First-principles data

Compound  Symmetry  System  Method  Remark  Result  lab value
Si<sub>2</sub>CO<sub>6</sub>  No. 21  -  DFT (r2SCAN)  -  computed band gap 6.68 eV  -
Zn<sub>2</sub>SSe  No. 156  +2.25% biaxial strain in (0001), no Poisson relaxation  PBEsol+D3  -  mean electron mass 0.13 m_e  -
Pb<sub>3</sub>Se<sub>2</sub>Te  No. 15  -0.8% equibiaxial strain in (100)  GFN1-xTB (tight binding)  -  volume 27.1 Å³/atom  -
Al2NP  R3m  -3% biaxial strain in the (0001) plane  DFT (LDA)  -  volume 14.1 Å³/atom  -
V<sub>3</sub>AgZn<sub>8</sub>  No. 123  -  MACE-MPA-0 (machine-learned potential)  without LO-TO splitting  top optical phonon 239 cm-1  -
NaLiZr4O8  F-43m  -  PET-OMat-S (machine-learned potential)  -  lowest optical phonon at the zone centre (negative if imaginary) 86.82 cm⁻¹  -
GaAlSb<sub>2</sub>  No. 160  -  GW (G0W0@PBE)  -  computed smallest direct gap 0.940 eV  -
HfZr<sub>5</sub>N<sub>6</sub>  No. 12  -  PET-OMAD-S (machine-learned potential)  -  shear modulus (Hill average) 137.3 GPa; Young's modulus (Hill average) 347.2 GPa  -
B3 beryllium selenide  -  +1% strain applied along the [110] axis  DFT (PBEsol)  -  lowest optical phonon at the zone centre (negative if imaginary) 501.0 cm⁻¹; mean electronic relative permittivity 6.114; long-wavelength refractive index (mean over directions) 2.473  unstrained BeSe (F-43m): electronic permittivity = 6.1
GeNb<sub>3</sub>C<sub>3</sub>Sn  No. 25  -  DFT (PBEsol)  -  volume 16.5 Å³/atom  -
MgZnO<sub>2</sub>  No. 123  +2% equibiaxial strain in (001)  WC  -  volume 9.8 Å³/atom  -
B2 MgY  No. 221  -  PET-OMat-S (machine-learned potential)  without LO-TO splitting  top optical phonon 220 cm-1  -
B<sub>3</sub>Al<sub>3</sub>N<sub>5</sub>P  No. 156  -  DFT (r2SCAN)  -  density of states within about 0.4 eV of the Fermi level 0.064 states/eV per atom  -
hcp Zn  P63/mmc  -1% uniaxial strain along [0001]  PET-OMat-S (machine-learned potential)  doubtful: it relaxed to a cell whose proportions differ from the given one's by over 8%  energy relative to the unstrained cell 0.080 meV/atom; uniaxial stress, positive in tension -0.140 GPa  -
tetragonal Co2GaSmZn  P4/nmm, tetragonal  -  DFT (PBE)  -  energy of formation -0.26 eV/atom  -
rutile MgF2  P42/mnm  at 2.5 GPa  DFT (PBEsol)  -  volume 10.7 Å³/atom  MgF2 (P42/mnm) at ambient pressure: volume = 10.87 Å³/atom (diffraction)
PdNi<sub>7</sub>Si<sub>8</sub>  No. 8  -  MACE-MPA-0 (machine-learned potential)  -  energy of formation -0.50 eV/atom  -
Sn<sub>4</sub>S<sub>7</sub>Se  No. 6  -3% strain applied along the [100] axis  HSE06@PBE  -  computed band gap 1.37 eV  -
Ba<sub>2</sub>NiOsO<sub>6</sub>  No. 164  -  PBE+U  -  energy of formation -2.23 eV/atom  -
In<sub>3</sub>Se<sub>2</sub>S  -  2D slab, biaxially strained in plane by +1%  optB86b-vdW  doubtful  electron affinity 4.83 eV  -
ZrTi<sub>3</sub>O<sub>8</sub>  No. 10  -3% biaxial strain in (010), no Poisson relaxation  DFT (LDA)  -  computed band gap 1.97 eV  -
Y5Co15C4  P4/mmm  -  DFT (PBE)  -  largest spin moment on one atom 1.130 μB  -
AuCuAs  No. 129  -  DFT (PBEsol)  -  density of states within about 0.2 eV of the Fermi level 0.357 states/eV per atom  -
Pt<sub>3</sub>NiGeSi<sub>3</sub>  No. 6  -  MACE-MPA-0 (machine-learned potential)  without LO-TO splitting  top optical phonon 404 cm-1  -